{"formula": "cubic Sc3Zr", "sg": "Pm-3m", "xc": "DFT-PBE", "calculated E_gap [eV]": 0.0}
{"formula": "monoclinic Ti4C2N", "sg": "P2/c", "xc": "DFT (r2SCAN)", "net magnetization [Bohr magnetons per atom]": 0.0}
{"formula": "rhombohedral PbCdO3", "sg": "R-3", "xc": "r²SCAN+rVV10", "mean atomic volume [Å^3/atom]": 14}
{"formula": "ilmenite-type TiSnO3", "sg": "R-3", "xc": "hybrid DFT (HSE06)", "calculated minimum direct energy gap [eV]": 2.65}
{"formula": "KHgF3", "sg": "R-3c", "xc": "DFT (r2SCAN)", "calculated E_gap [eV]": 1.5}
{"formula": "orthorhombic CsAlTiO4", "sg": "Imm2", "xc": "DFT (r2SCAN)", "mean atomic volume [Å^3/atom]": 18}
{"formula": "LuRu2", "sg": "P63/mmc", "xc": "DFT (r2SCAN)", "formation energy [eV atom⁻¹]": -0.4}
{"formula": "tetragonal AlBAs2", "sg": "I-42d", "xc": "HSEsol", "calculated minimum direct energy gap [eV]": 1.32, "ρ_calc [g/cm^3]": 4.45, "energy above the convex hull of competing phases [meV per atom]": 141}
{"formula": "orthorhombic Pb2BiVO6", "sg": "Cmc2_1", "xc": "DFT (r2SCAN)", "mean atomic volume [Å^3/atom]": 16, "experiment": "Pb2BiVO6 (Pc): volume = 16.36 Å³/atom (diffraction)"}
{"formula": "antifluorite dipotassium telluride", "xc": "r²SCAN+rVV10", "calculated minimum direct energy gap [eV]": 2.60}
{"formula": "rhombohedral TlYS2", "sg": "R-3m", "xc": "r²SCANh", "calculated E_gap [eV]": 2.2}
{"formula": "hexagonal RbCoBr3", "sg": "P6_3/mmc", "xc": "r²SCAN+rVV10", "maximum local magnetic moment [Bohr magnetons]": 2.52, "net magnetization [T]": 0.00, "magnetic energy difference ΔE = E_other − E_FM (lowest-energy other order) [meV per magnetic atom]": -83, "experiment": "RbCoBr3 (phase not stated): ordered moment = 3.4 μB (for Co)"}
{"formula": "CsLi3Cd2Se4", "sg": "P3m1", "xc": "DFT (r2SCAN)", "ρ_calc [g/cm^3]": 4.57, "energy above the convex hull of competing phases [meV per atom]": 59, "cohesive energy [eV atom⁻¹]": 2.92}
{"formula": "monoclinic CdZnPN3", "sg": "P2_1", "xc": "HSEsol", "calculated minimum direct energy gap [eV]": 3.95, "ρ_calc [g/cm^3]": 6.18, "energy above the convex hull of competing phases [meV per atom]": 42}
{"formula": "beta-gallium oxide hydroxide", "sg": "Pmn2_1", "xc": "hybrid DFT (HSE06)", "calculated minimum direct energy gap [eV]": 5.21, "experiment": "GaO(OH) (Pnma): band gap = 4.9 eV (nanostructure, UV-vis absorption)"}
{"formula": "orthorhombic CaCuSn", "sg": "Pnma", "case": "NSP calculation", "xc": "DFT-PBE", "calculated E_gap [eV]": 0.0}
{"formula": "tetragonal strontium zinc tungstate", "sg": "I4/m", "xc": "HSEsol", "net magnetization [Bohr magnetons per atom]": 0.0}
{"formula": "rhombohedral LiBiSe2", "sg": "R-3m", "xc": "r²SCAN+D4", "formation energy [eV atom⁻¹]": -0.8}
{"formula": "tetragonal ReAlGe", "sg": "I4mm", "xc": "DFT (r2SCAN)", "ρ_calc [g/cm^3]": 11.13, "energy above the convex hull of competing phases [meV per atom]": -23, "cohesive energy [eV atom⁻¹]": 5.27}
{"formula": "hexagonal GdSiB", "sg": "P-6m2", "xc": "DFT-PBE", "maximum local magnetic moment [Bohr magnetons]": 6.94, "net magnetization [T]": 0.00, "magnitude of the spin polarisation P at the Fermi energy [%]": 0.0, "magnetic energy difference ΔE = E_other − E_FM (lowest-energy other order) [meV per magnetic atom]": -14}
{"formula": "orthorhombic La3Ti4O12", "sg": "Amm2", "xc": "DFT (r2SCAN)", "ρ_calc [g/cm^3]": 5.64, "energy above the convex hull of competing phases [meV per atom]": 22, "cohesive energy [eV atom⁻¹]": 6.96, "DOS at the Fermi level [per eV per atom]": 0.27}
{"formula": "trigonal CuGaP2S6", "sg": "P-31c", "xc": "r²SCAN+rVV10", "formation energy [eV atom⁻¹]": -0.4}
{"formula": "monoclinic NiTeS", "sg": "P2_1", "xc": "r²SCAN+rVV10", "mean atomic volume [Å^3/atom]": 20}
{"formula": "trigonal sodium metaperiodate", "sg": "P3_121", "xc": "DFT-PBE", "shear modulus G [GPa]": 1.3, "elastic modulus (E) [GPa]": 4}